Computed values

DFT (PBEsol) run on Ag2CuSn (Pmn2_1) finished: lattice parameter along the a axis = 4.623 angstrom, cell length b = 4.986 angstrom, c lattice constant = 5.823 angstrom, density ρ = 9.849 g/cm3, average distance from each atom to its closest neighbor = 2.808 angstrom, shortest Sn–neighbor distance in the first coordination shell = 2.810 angstrom
PBE+D3(BJ) run on ZrSiTe (P4/nmm), -2% uniaxial strain along [110] finished: lattice parameter along the a axis = 3.650 angstrom, c lattice constant = 9.188 angstrom, density ρ = 6.699 g/cm3, average distance from each atom to its closest neighbor = 2.735 angstrom, shortest Si–neighbor distance in the first coordination shell = 2.558 angstrom, largest Si–ligand distance in the first coordination shell = 2.791 angstrom [expt.: unstrained ZrSiTe (tetragonal, P4/nmm): a = 3.692 Å, density = 6.309 g/cm³ (X-ray density from lattice parameters)]
DFT-LDA run on Mo3Ag (P2/m), +1.5% uniaxial strain along [100] finished: lattice parameter along the a axis = 5.366 angstrom, cell length b = 4.330 angstrom, c lattice constant = 5.466 angstrom, density ρ = 10.74 g/cm3, average distance from each atom to its closest neighbor = 2.604 angstrom, shortest Mo–neighbor distance in the first coordination shell = 2.529 angstrom
DFT (PBEsol) run on hexagonal La2O2S (P-3m1), -1.2% uniaxial deformation along [0001] finished: lattice parameter along the a axis = 4.030 angstrom, c lattice constant = 6.789 angstrom, density ρ = 5.946 g/cm3, average distance from each atom to its closest neighbor = 2.503 angstrom, shortest La–neighbor distance in the first coordination shell = 2.378 angstrom, largest La–ligand distance in the first coordination shell = 2.408 angstrom [expt.: unstrained La2O2S (hexagonal, P-3m1): a = 4.04 Å, density = 5.75 g/cm³]
DFT (PBE) run on CdV2P4O14 (P-1) finished: lattice parameter along the a axis = 4.863 angstrom, cell length b = 7.042 angstrom, c lattice constant = 7.924 angstrom, density ρ = 3.587 g/cm3, average distance from each atom to its closest neighbor = 1.611 angstrom [expt.: a = 4.783, b = 6.97, c = 7.764 Å (crystal structure refinement, on the paper's own axes)]
r2SCAN meta-GGA run on Pb2Se2VO8Cl (P2_1), at p = 6 GPa finished: lattice parameter along the a axis = 8.027 angstrom, cell length b = 5.200 angstrom, c lattice constant = 10.32 angstrom, density ρ = 6.486 g/cm3, average distance from each atom to its closest neighbor = 1.893 angstrom, shortest O–neighbor distance in the first coordination shell = 1.645 angstrom [expt.: Pb2Se2VO8Cl (monoclinic) at ambient pressure: density = 5.926 g/cm³ (calculated from X-ray cell); Pb2Se2VO8Cl (P21): a = 8.333, b = 5.317, c = 10.71 Å (single crystal, 293 K, single-crystal X-ray diffraction, on the paper's own axes)]
PBE+D3(BJ) run on HfSnS2Se2 (Pm) finished: lattice parameter along the a axis = 5.985 angstrom, cell length b = 3.667 angstrom, c lattice constant = 6.542 angstrom, density ρ = 6.006 g/cm3, average distance from each atom to its closest neighbor = 2.579 angstrom, β (conventional cell) = 90.89 deg
r2SCAN meta-GGA run on ScAuSi (P-6m2), -0.5% biaxial strain parallel to (0001) finished: lattice parameter along the a axis = 4.202 angstrom, c lattice constant = 6.907 angstrom, density ρ = 8.491 g/cm3, average distance from each atom to its closest neighbor = 2.601 angstrom, shortest Si–neighbor distance in the first coordination shell = 2.489 angstrom, largest Si–ligand distance in the first coordination shell = 3.171 angstrom [expt.: unstrained ScAuSi (P-6m2): a = 4.212, c = 6.803 Å (diffraction)]
DFT (PBE) run on NbTi3Si2Ge2 (Pmmm), +1.5% uniaxial deformation along [001] finished: lattice parameter along the a axis = 3.611 angstrom, cell length b = 4.578 angstrom, c lattice constant = 7.647 angstrom, density ρ = 5.752 g/cm3, average distance from each atom to its closest neighbor = 2.622 angstrom, shortest Ge–neighbor distance in the first coordination shell = 2.624 angstrom
PBE+U run on CdCr3Mn4O12 (R-3) finished: lattice parameter along the a axis = 10.52 angstrom, c lattice constant = 6.569 angstrom
DFT (PBEsol) run on Fe3Co2O5 (R-3m), -0.5% uniaxial strain along [0001] finished: lattice parameter along the a axis = 3.067 angstrom, density ρ = 6.467 g/cm3, average distance from each atom to its closest neighbor = 2.103 angstrom, shortest Co–neighbor distance in the first coordination shell = 2.096 angstrom, largest Co–ligand distance in the first coordination shell = 2.115 angstrom
r2SCAN meta-GGA run on NbP (P-6m2) finished: lattice parameter along the a axis = 3.332 angstrom, c lattice constant = 3.323 angstrom, density ρ = 6.437 g/cm3, average distance from each atom to its closest neighbor = 2.542 angstrom, shortest Nb–neighbor distance in the first coordination shell = 2.542 angstrom, largest Nb–ligand distance in the first coordination shell = 2.542 angstrom [expt.: NbP (tetragonal, I41md): density = 6.5 g/cm³ (298 K)]
DFT (PBEsol) run on MnZnS2 (Cm), +1% biaxial strain parallel to (010) finished: lattice parameter along the a axis = 6.553 angstrom, cell length b = 3.778 angstrom, c lattice constant = 6.737 angstrom, density ρ = 3.879 g/cm3, average distance from each atom to its closest neighbor = 2.316 angstrom, shortest Zn–neighbor distance in the first coordination shell = 2.325 angstrom
DFT (PBE) run on HfTi3Si4 (Pm), -1.5% biaxial strain parallel to (001) finished: lattice parameter along the a axis = 5.003 angstrom, cell length b = 3.625 angstrom, c lattice constant = 6.735 angstrom, density ρ = 5.906 g/cm3, average distance from each atom to its closest neighbor = 2.489 angstrom, shortest Si–neighbor distance in the first coordination shell = 2.388 angstrom
DFT (PBE) run on ScGa2AlO6 (R3), +1% uniaxial deformation along [11-20] finished: lattice parameter along the a axis = 5.091 angstrom, c lattice constant = 13.56 angstrom, density ρ = 5.000 g/cm3, average distance from each atom to its closest neighbor = 1.942 angstrom, shortest O–neighbor distance in the first coordination shell = 1.903 angstrom, largest O–ligand distance in the first coordination shell = 2.211 angstrom
PBE+U run on Mn4NiO5 (Amm2) finished: lattice parameter along the a axis = 22.04 angstrom, cell length b = 3.780 angstrom, c lattice constant = 6.210 angstrom
DFT (PBEsol) run on BaSrTi2O6 (P4/mmm) finished: lattice parameter along the a axis = 3.942 angstrom, c lattice constant = 7.878 angstrom, density ρ = 5.653 g/cm3, average distance from each atom to its closest neighbor = 2.122 angstrom
DFT (PBEsol) run on Ga3AlN2P2 (P3m1), -2% biaxial strain parallel to (11-20) finished: lattice parameter along the a axis = 3.465 angstrom, c lattice constant = 11.42 angstrom, density ρ = 4.480 g/cm3, average distance from each atom to its closest neighbor = 2.024 angstrom, shortest P–neighbor distance in the first coordination shell = 2.237 angstrom, largest P–ligand distance in the first coordination shell = 2.313 angstrom
DFT (PBE) run on Sn2GeSi (P3m1), at p = 1.5 GPa finished: lattice parameter along the a axis = 4.283 angstrom, c lattice constant = 7.052 angstrom, density ρ = 5.012 g/cm3, average distance from each atom to its closest neighbor = 2.621 angstrom, shortest Ge–neighbor distance in the first coordination shell = 2.638 angstrom, largest Ge–ligand distance in the first coordination shell = 2.663 angstrom
DFT (PBE) run on In3Li5O4 (C2/m), at 5 GPa finished: lattice parameter along the a axis = 8.732 angstrom, cell length b = 5.752 angstrom, c lattice constant = 5.765 angstrom, density ρ = 5.083 g/cm3, average distance from each atom to its closest neighbor = 2.049 angstrom, average distance from the Li site to its 2 nearest neighbors = 1.982 angstrom
DFT (PBE) run on TiPt2NiSi4 (Pm), +2.25% uniaxial strain along [010] finished: lattice parameter along the a axis = 5.469 angstrom, cell length b = 3.588 angstrom, c lattice constant = 6.074 angstrom, density ρ = 8.486 g/cm3, average distance from each atom to its closest neighbor = 2.430 angstrom, shortest Pt–neighbor distance in the first coordination shell = 2.426 angstrom
DFT (PBEsol) run on SnGe (I-4m2) finished: lattice parameter along the a axis = 5.451 angstrom, c lattice constant = 3.043 angstrom, density ρ = 7.029 g/cm3, average distance from each atom to its closest neighbor = 2.830 angstrom, minimum distance from Sn to any other atom = 2.830 angstrom
DFT (PBE) run on Tm6Co6Sb17 (I-43m) finished: lattice parameter along the a axis = 11.12 angstrom
DFT (PBE) run on HfO2 (Pca2_1), +1.5% biaxial strain parallel to (001) finished: lattice parameter along the a axis = 5.347 angstrom, cell length b = 5.124 angstrom, c lattice constant = 5.040 angstrom, density ρ = 10.13 g/cm3, average distance from each atom to its closest neighbor = 2.074 angstrom, shortest O–neighbor distance in the first coordination shell = 2.051 angstrom [expt.: unstrained HfO2 (phase not stated): density = 10.2 g/cm³]